{"compound": "rock salt CaTe", "method": "optB86b-vdW", "shear modulus (isotropic average) [GPa]": 25.9, "aggregate Young's modulus [GPa]": 63.9, "Poisson's ratio of a randomly oriented polycrystal": 0.233, "elastic constant C11 [GPa]": 93.7, "elastic constant C12 [GPa]": 12.9, "elastic constant C13 [GPa]": 12.9}
{"compound": "body-centered cubic Nb", "method": "DFT-PBEsol", "shear modulus (isotropic average) [GPa]": 28.1, "aggregate Young's modulus [GPa]": 80.2, "Poisson's ratio of a randomly oriented polycrystal": 0.427, "elastic constant C11 [GPa]": 265, "elastic constant C12 [GPa]": 143, "elastic constant C13 [GPa]": 143, "measured": "shear modulus 37.7 GPa, Young's modulus 100 GPa (bcc, 293 K), Poisson's ratio 0.397 (bcc), C11 246.5 GPa (bcc, single crystal, 300 K), C12 134.7 GPa (bcc, single crystal)"}
{"compound": "antiferroelectric orthorhombic PbHfO₃", "method": "rev-vdW-DF2", "shear modulus (isotropic average) [GPa]": 76.9, "aggregate Young's modulus [GPa]": 194, "Poisson's ratio of a randomly oriented polycrystal": 0.260, "elastic constant C11 [GPa]": 211, "elastic constant C12 [GPa]": 92.4, "elastic constant C13 [GPa]": 60.9}
{"compound": "rock salt LiBr", "space_group": "Fm3̄m, #225", "method": "HSE06+D3", "shear modulus (isotropic average) [GPa]": 22.8, "aggregate Young's modulus [GPa]": 55.3, "Poisson's ratio of a randomly oriented polycrystal": 0.212, "elastic constant C11 [GPa]": 60.4, "elastic constant C12 [GPa]": 17.8, "elastic constant C13 [GPa]": 17.8, "measured": "shear modulus 15.02 GPa (NaCl structure, polycrystal, 298 K, Voigt-Reuss-Hill average of single-crystal constants, from single-crystal elastic constants), Young's modulus 37.67 GPa (NaCl structure, polycrystal, 298 K, Voigt-Reuss-Hill average of single-crystal constants, from single-crystal elastic constants), Poisson's ratio 0.259 (rock salt, 300 K, Hill average of single-crystal elastic constants, ultrasonic pulse), C11 39.4 GPa (single crystal, 298 K), C12 18.8 GPa (rock salt, single crystal)"}
{"compound": "α-Al2O3", "space_group": "R-3c", "method": "optB86b-vdW", "shear modulus (isotropic average) [GPa]": 153, "aggregate Young's modulus [GPa]": 380, "Poisson's ratio of a randomly oriented polycrystal": 0.237, "elastic constant C11 [GPa]": 466, "elastic constant C12 [GPa]": 153, "elastic constant C13 [GPa]": 115, "measured": "shear modulus 163.2 GPa (295 K, Voigt-Reuss-Hill average of measured elastic constants), Young's modulus 380 GPa (corundum, synthetic), Poisson's ratio 0.23, C11 497.35 GPa (trigonal, single crystal, 300 K), C12 164 GPa (trigonal (-3m), single crystal), C13 111 GPa (corundum, single crystal, 293 K, ultrasonic)"}
{"compound": "Ca₂N", "space_group": "R3̄m, #166", "method": "revPBE", "shear modulus (isotropic average) [GPa]": 14.4, "aggregate Young's modulus [GPa]": 37.6, "Poisson's ratio of a randomly oriented polycrystal": 0.308, "elastic constant C11 [GPa]": 96.1, "elastic constant C12 [GPa]": 26.7, "elastic constant C13 [GPa]": 4.7}
{"compound": "Li₂B₄O₇", "space_group": "I4₁cd, #110", "method": "MS2", "shear modulus (isotropic average) [GPa]": 46.0, "aggregate Young's modulus [GPa]": 101, "Poisson's ratio of a randomly oriented polycrystal": 0.0966, "elastic constant C11 [GPa]": 133, "elastic constant C12 [GPa]": 0.8, "elastic constant C13 [GPa]": 24.8, "measured": "C11 135 GPa (tetragonal (4mm), single crystal), C12 1.1 GPa, C13 33.5 GPa (tetragonal (4mm), single crystal)"}
{"compound": "PdH", "space_group": "Fm-3m", "method": "SCAN", "shear modulus (isotropic average) [GPa]": 39.0, "aggregate Young's modulus [GPa]": 110, "Poisson's ratio of a randomly oriented polycrystal": 0.406, "elastic constant C11 [GPa]": 220, "elastic constant C12 [GPa]": 183, "elastic constant C13 [GPa]": 183}
{"compound": "MgO", "space_group": "Fm-3m", "method": "revTPSS", "shear modulus (isotropic average) [GPa]": 127, "aggregate Young's modulus [GPa]": 301, "Poisson's ratio of a randomly oriented polycrystal": 0.182, "elastic constant C11 [GPa]": 296, "elastic constant C12 [GPa]": 88.4, "elastic constant C13 [GPa]": 88.4, "measured": "shear modulus 130.8 GPa, Young's modulus 320 GPa (cubic), Poisson's ratio 0.18 (295 K, Voigt-Reuss-Hill average of measured elastic constants), C11 289 GPa (rock-salt), C12 96.5 GPa (rock salt, single crystal, 293 K)"}
{"compound": "rock salt HfC", "method": "r2SCAN0", "shear modulus (isotropic average) [GPa]": 210, "aggregate Young's modulus [GPa]": 494, "Poisson's ratio of a randomly oriented polycrystal": 0.175, "elastic constant C11 [GPa]": 541, "elastic constant C12 [GPa]": 109, "elastic constant C13 [GPa]": 109, "measured": "shear modulus 182 GPa (NaCl type, 298 K, sample density 11.94 g/cm3, not fully dense), Young's modulus 424.4 GPa (ceramic, 298 K, sample density 11.94 g/cm3), Poisson's ratio 0.18 (cubic), C11 500 GPa (B1 NaCl, 298 K), C12 114 GPa (B1 NaCl, 298 K)"}
{"compound": "CoP₃ skutterudite", "method": "r2SCAN+D3", "shear modulus (isotropic average) [GPa]": 134, "aggregate Young's modulus [GPa]": 316, "Poisson's ratio of a randomly oriented polycrystal": 0.179, "elastic constant C11 [GPa]": 356, "elastic constant C12 [GPa]": 68.5, "elastic constant C13 [GPa]": 68.5}
{"compound": "ErVO4", "space_group": "I41/amd", "method": "DFT-PBE", "shear modulus (isotropic average) [GPa]": 51.9, "aggregate Young's modulus [GPa]": 138, "Poisson's ratio of a randomly oriented polycrystal": 0.328, "elastic constant C11 [GPa]": 239, "elastic constant C12 [GPa]": 48.2, "elastic constant C13 [GPa]": 85.4, "measured": "C11 256.6 GPa (Brillouin scattering), C12 53 GPa (Brillouin scattering), C13 79 GPa (Brillouin scattering)"}